Ba3W2O9 in R-3c | AMSET without the carriers' screening of phonons (r²SCAN's bands fitted to HSE06's, with spin-orbit coupling) | share of polar phonons in the pure crystal's scattering of electrons at 900 K: 99 % | ratio of the best axis's peak power factor with electrons at 900 K by AMSET to the worst axis's at that doping: 1.6 | peak power factor with electrons at 900 K by AMSET along the best axis: 0.7 μW/(cm K²) | conductivity with 10¹⁹ electrons per cm³ at 900 K by AMSET: 0.00 S/cm | mobility with 10¹⁹ electrons per cm³ at 900 K by AMSET: 0.0 cm²/(V s)
Ag<sub>2</sub>GeS<sub>3</sub> in Cc, no. 9, (1 1 0) slab | r²SCAN | surface energy: 0.30 J/m2
Zr2S3 in C2/m | r²SCAN | formation energy: -1.87 eV/atom
Mn<sub>3</sub>GaN in Pm-3m, no. 221 | G₀W₀@PBEsol | lifetime of electrons at 2 eV by G0W0 from PBEsol: 2.4 fs | inelastic mean free path of electrons at 2 eV by G0W0 from PBEsol: 0.5 nm | inelastic mean free path of electrons at 5 eV by G0W0 from PBEsol: 0.6 nm | lifetime of holes at 2 eV by G0W0 from PBEsol: 2.5 fs | inelastic mean free path of holes at 2 eV by G0W0 from PBEsol: 0.5 nm | ratio of majority to minority electrons' paths at 2 eV by G0W0 from PBEsol: 1.51
BeZnSn2As4 in I-4, (211) surface | r²SCAN+rVV10 | surface energy: 0.89 J/m2
Nb<sub>4</sub>Fe<sub>2</sub>N in Fd-3m, no. 227 | r²SCAN | volume: 14.2 Å³/atom
orthorhombic perovskite TbScO<sub>3</sub> | r²SCAN | shear modulus: 90 GPa | Young's modulus: 232 GPa
Mg<sub>2</sub>MnPd<sub>5</sub> in Pbam, no. 55 | r²SCAN | magnetic moment: 0.00 μB/atom
SrMo<sub>5</sub>O<sub>8</sub> in P2<sub>1</sub>/c, no. 14, gap: HSE06, wavelength: 1000, pitch: 450, height: 499 | r²SCAN with the gap of HSE06, with independent particles | film's refractive index n at 1000 nm: 3.93 | film's extinction coefficient k at 1000 nm: 0.56
Sn<sub>5</sub>W<sub>8</sub>O<sub>22</sub> in P6<sub>3</sub>/m, no. 176 | HSE06 | calculated least direct gap: 2.40 eV
ZnAlPS in R3m, no. 160 | HSEsol | calculated least direct gap: 3.03 eV | density: 3.27 g/cm³ | energy above competing phases: -5 meV/atom
Ba<sub>2</sub>La<sub>2</sub>Se<sub>5</sub> in Cmcm, no. 63 | r²SCAN+rVV10 | bulk modulus: 46 GPa
NaGd<sub>2</sub>Te<sub>3</sub> in Immm, no. 71 | Boltzmann equation in the hybrid HSE06 (remark: without scattering by electrons or spins, k-mesh untested; metallic, and in good metals electrons carry most of the heat; the lattice part leaves out scattering by electrons, so may be too high) | ratio of the best direction's lattice thermal conductivity to the worst's at 300 K by the Boltzmann equation in HSE06: 1.78 | lattice thermal conductivity in its worst direction at 300 K by the Boltzmann equation in HSE06: 3.42 W/(m K) | mean lattice thermal conductivity in HSE06 at 300 K: 4.47 W/(m K)
Mn<sub>2</sub>Pd<sub>4</sub>InSb in R-3m, no. 166 | r²SCAN | formation energy: -0.51 eV/atom
Ga<sub>4</sub>GeSb<sub>2</sub>Te in I-4, no. 82 | HSE06 | magnetic moment: 0.00 μB/atom
Ba<sub>2</sub>LuBiO<sub>6</sub> in R-3, no. 148 | DD-RSH-CAM with spin-orbit coupling | calculated band gap: 4.56 eV
Ho<sub>6</sub>Tl<sub>2</sub>C in Fm-3m, no. 225, (1 0 0) slab | r²SCAN | surface energy: 1.08 J/m2
MgZn2P2 in P-3m1 | r²SCAN+rVV10 | density: 4.22 g/cm³ | energy above competing phases: -35 meV/atom | cohesive energy: 2.94 eV/atom
vacancy-ordered double perovskite Cs<sub>2</sub>WCl<sub>6</sub> | r²SCAN | depth of absorption at 30.4 nm by TDDFT: 106.8 nm | depth of absorption at 58.4 nm by TDDFT: 8.7 nm | reflectance at 30.4 nm by TDDFT: 0.28 % | reflectance at 58.4 nm by TDDFT: 14.1 % | depth of absorption at 30.4 nm over that at 58.4 nm: 12.3
tetragonal Li2HgSnTe4 in I-42m, #121 | r²SCAN+rVV10 | density: 5.43 g/cm³ | energy above competing phases: 7 meV/atom | cohesive energy: 2.73 eV/atom
Ca<sub>2</sub>CrNbO<sub>6</sub> in P2<sub>1</sub>/c, no. 14 | Boltzmann equation in r²SCAN+U (remark: without scattering by spins) | ratio of the best direction's lattice thermal conductivity to the worst's at 600 K by the Boltzmann equation in r2SCAN+U: 1.18 | lattice thermal conductivity in its worst direction at 600 K by the Boltzmann equation in r2SCAN+U: 3.55 W/(m K) | mean lattice thermal conductivity in r2SCAN+U at 600 K: 3.82 W/(m K)
Li2CdSnS4 in I-42m | r²SCAN+rVV10 | volume: 22.3 Å³/atom [expt.: Li2CdSnS4 (Pmn21): volume = 22.48 Å³/atom (296 K, diffraction)]
1T-ZrSe<sub>2</sub> | optB86b-vdW | magnetic moment: 0.00 μB/atom
AgVS<sub>2</sub> in P6<sub>3</sub>/mmc, no. 194, (0001) slab | r²SCAN | work function: 4.45 eV